DFT results

crystal & space group & system & functional & remark & result & measured \\
\hline
Ag$_3$AlGa$_2$O$_6$ & C2/m & +2% uniaxial deformation along [001], cell otherwise fixed & HSE06 & - & calculated min. direct gap 2.347 eV & - \\
Sr$_2$CdSb$_2$ & Cmc2$_1$ & - & HSE06 & - & calculated min. direct gap 1.258 eV & - \\
Zn$_2$PbSiSbP$_3$ & P1 & - & SCAN0 & - & calculated min. direct gap 1.578 eV & - \\
2-MnP$_4$ & - & under biaxial strain of -1% in the (010) plane & DD-RSH-CAM & - & calculated min. direct gap 1.967 eV & unstrained MnP4 (monoclinic 8-layer (8L), C2/c): band gap = 0.28 eV (single crystal, thermal gap, twice the resistivity activation energy, resistivity vs temperature) \\
CaZrP$_2$O$_8$ & P-3m1 & - & r2SCAN & - & calculated min. direct gap 4.168 eV & - \\
F & P2$_1$/c & - & optB88-vdW & - & calculated min. direct gap 2.248 eV & - \\
Cs$_4$AuHCl$_2$ & P2/m & +0.5% uniaxial strain parallel to [010] & DD-RSH-CAM & - & calculated min. direct gap 4.952 eV & - \\
Ag2GeSiSe4 & Fmm2 & - & HSE06 & - & calculated min. direct gap 1.378 eV; orientationally averaged effective hole mass (harmonic average) 0.563 m_0 & - \\
PtTeSe & P3m1 & - & HISS & doubtful: it relaxed to a cell whose proportions differ from the given one's by over 8% & calculated min. direct gap 1.328 eV & - \\
K2NiF4-type Ca2SiO4 & I4/mmm & - & optPBE-vdW & - & calculated min. direct gap 5.178 eV & - \\
Al$_2$Se$_2$Te & I4$_1$md & under an applied pressure of 2 GPa & DD-r²SCANH & - & calculated min. direct gap 3.777 eV & - \\
BiAlO$_3$ & Cm & same cell size and shape as BiGaO$_3$ & MS2 & - & calculated min. direct gap 3.103 eV & - \\
Sr2SiO4 & P21/m & - & PBEsol+D3(BJ) & - & calculated min. direct gap 4.501 eV & - \\
wurtzite GaP & P6$_3$mc & under biaxial strain of +3% in the (11-20) plane & B3LYP & - & calculated min. direct gap 2.335 eV & GaP (P63mc): band gap = 2.19 eV (nanostructure, film, 10 K, photoluminescence excitation) \\
K$_2$BiO$_3$F & I4mm & same cell size and shape as K$_2$NbO$_3$F & HSE06 & - & calculated min. direct gap 2.119 eV & - \\
Zn6S3Se2Te & P3m1 & - & HSE06 & - & calculated min. direct gap 1.243 eV & - \\
AgZnSH & R-3m & - & HSE06 & - & calculated min. direct gap 3.067 eV; orientationally averaged effective hole mass (harmonic average) 0.528 m_0 & - \\
HfTi$_2$SiC$_4$ & P3m1 & under biaxial strain of +0.8% in the (0001) plane & HSE06 & - & calculated min. direct gap 1.618 eV & - \\
wurtzite BP & P63mc & +3% uniaxial strain along [11-20] & rMGGAC & - & calculated min. direct gap 2.820 eV & BP (F-43m): smallest direct gap = 4.25 eV (film, photo- and electroreflectance) \\
PoTeSe$_4$ & P2/m & strained +1.8% in shear between [100] and [010] & LDA (VWN) & doubtful: the gap is so narrow that the bands may be crossed or inverted & calculated min. direct gap 0.104 eV & - \\
zinc-blende ZnSe & F-43m & +2% biaxial strain in the (110) plane, other dimensions held & revPBE0 & - & calculated min. direct gap 2.920 eV & unstrained ZnSe (cubic, F-43m): band gap = 2.8 eV \\
Mg2SeTe & I-42d & - & r2SCAN & - & calculated min. direct gap 3.006 eV & - \\
KH$_2$I & Pmmn & - & HSE06+D3 & - & calculated min. direct gap 5.353 eV & - \\
Mg$_4$CdSe$_5$ & R3m & - & PBE0+SOC & - & calculated min. direct gap 3.174 eV & - \\
BeHg$_3$TeS$_3$ & R3m & - & GW (G0W0@r²SCAN) & - & calculated min. direct gap 1.274 eV & - \\
BeCu$_2$Cl$_4$ & I-42m & - & GFN1-xTB (tight binding) & - & calculated min. direct gap 3.137 eV & - \\
ZrSn$_2$SSe$_5$ & P3m1 & - & r²SCAN+rVV10 & - & calculated min. direct gap 1.212 eV & - \\
BeCd2ZnS4 & R3m & +1.2% uniaxial strain along [11-20] & PBEsol & - & calculated min. direct gap 1.477 eV & - \\
SrPdF$_6$ & R-3 & - & GW (G0W0@HSE06) & - & calculated min. direct gap 7.030 eV & - \\
PSCl & P3m1 & - & rVV10 & - & calculated min. direct gap 1.255 eV & - \\
Ca$_2$AgAuO$_4$ & C2/m & - & CAM-B3LYP & - & calculated min. direct gap 5.596 eV; shear modulus (VRH average) 45.84 GPa; modulus of elasticity (Hill average) 119.9 GPa; ν$_H$ 0.308; v$_L$ (polycrystal) 4.967 km s⁻¹; polycrystalline transverse sound velocity 2.618 km s⁻¹ & - \\
defect stannite ZnIn$_2$Se$_4$ & I-42m & - & PBEsol & - & calculated min. direct gap 0.808 eV & ZnIn2Se4 (I-42m): band gap = 1.82 eV (film, 293 K, optical absorption) \\